With HSE12, we obtain for Mn3HgSe2Te2 (P3m1) (remark: not the ground state) a computed band gap of 1.31 eV.

Calculations on rhombohedral InGaCdO₄ (R3m, #160) with r2SCAN yield a lowest optical phonon at the zone centre (negative if imaginary) of 65.69 cm⁻¹.

Calculations on tetragonal MoGaO₄ (I4₁md, #109) with PET-OMat-S (machine-learned potential) yield a bulk modulus of 198 GPa.

With PBEsol, we obtain for orthorhombic InGa₂BP₃Sb (Amm2, #38) (remark: doubtful) a mean electronic relative permittivity of 12.41 and a long-wavelength refractive index (mean over directions) of 3.523.

Calculations on rhombohedral Pb₂HfZrO₆ (R3, #146) with r2SCAN yield a lattice constant a of 5.524 Å, a density of 7.425 g/cm³ and a mean distance to the nearest neighbour of 2.124 Å.

With HSE06+D3(BJ), we obtain for monoclinic SnPtS₃Se (Cm, #8) (remark: without LO-TO splitting) a top optical phonon of 350 cm-1.

Calculations on cubic Ba₂ZrFeO₆ (Fm-3m, #225) with PBEsol yield a net moment of 0.20 μB/atom.

With DD-RSH-CAM, we obtain for CaBiPO6 (P312) a computed smallest direct gap of 4.644 eV.

Calculations on monoclinic AgH₃NI (P2₁/m, #11) with TM yield a computed band gap of 2.08 eV.

With r2SCAN, we obtain for monoclinic Cu₂AgAl₃O₆ (C2/m, #12) a mean electron mass of 0.65 m_e.

Calculations on monoclinic LaScO₃ (P2₁/m, #11) with r2SCAN+rVV10 (remark: doubtful) yield a hole mass (harmonic mean over directions) of 2.226 m_e.

Calculations on tetragonal SnGeO₄ (I-4m2, #119) (+1% biaxial strain parallel to (001)) with AM05 yield a computed band gap of 1.35 eV.

Calculations on rhombohedral SrNiCuGa (R3m, #160) with AM05 yield a volume of 19.5 Å³/atom.

Calculations on orthorhombic ZrPd₃Au₂ (Cmmm, #65) (+1% biaxial strain parallel to (001)) with r2SCAN yield a volume of 16.7 Å³/atom.

Calculations on rhombohedral SrLaPSe (R3m, #160) (+1.6% (0001) biaxial strain, out-of-plane dimension fixed) with PET-MAD-S 1.6 (machine-learned potential) yield an energy relative to the unstrained cell of 5.781 meV/atom and a mean in-plane stress, positive in tension of 1.900 GPa.

With MACE-MPA-0 (machine-learned potential), we obtain for orthorhombic Mg₂NiO₃ (Immm, #71) (ε_[100] = -1.5%, uniaxial) a volume of 9.5 Å³/atom.

With PET-OMat-S (machine-learned potential), we obtain for orthorhombic HfTi₂V₆Mn₃ (Immm, #71) (-3.6% biaxial strain parallel to (001)) (remark: without LO-TO splitting) a top optical phonon of 315 cm-1.

With r2SCAN+D3(BJ), we obtain for orthorhombic BaZnO₂ (Cmcm, #63) a volume of 15.3 Å³/atom. When BaZnO2 (P3121) is measured, the volume is 16.84 Å³/atom (diffraction).

Calculations on monoclinic ZrVS₄ (P2/m, #10) with rVV10 yield a volume of 20.4 Å³/atom.

Calculations on Cu3Au-type HfPt₃ with r2SCAN yield a lowest optical phonon at the zone centre (negative if imaginary) of 113.2 cm⁻¹.

Calculations on monoclinic Zn₂Ge₂PAs₃ (C2, #5) with MACE-MPA-0+D3(BJ) (machine-learned potential) yield a volume of 21.8 Å³/atom.

With HISS, we obtain for triclinic BeAl₂Te₃Se (P1, #1) (ε = +3% along [100], all other strain components zero) a computed band gap of 2.75 eV.

Calculations on tetragonal HfPt₂Cu (P4/mmm, #123) with PBEsol yield a phonon-limited resistivity at 300 K of 25.2 μΩ cm.

Calculations on cubic MgPb₃O₄ (P-43m, #215) with SCAN yield a mean electron mass of 0.78 m_e.